DFT-LDA run on In3Ga2 in C2/m finished: density of states within about 0.2 eV of the Fermi level = 0.410 states/eV per atom
MACE-MPA-0 (machine-learned potential) run on CuGaCl4 in Cmmm, under 4 GPa finished: volume = 20 Å³ per atom [measured: CuGaCl4 (P-42c) at ambient pressure: volume = 24.90 Å³/atom (288 K, diffraction)]
DFT (PBEsol) run on TiNbAlC in P-6m2, +2% uniaxial deformation along [0001] finished: lowest optical phonon at the zone centre (negative if imaginary) = 85.33 cm⁻¹
DFT-LDA run on ZrSnS4, atomically thin sheet, lattice parameters set to ZrSnSe4 values finished: electron affinity = 6.6 eV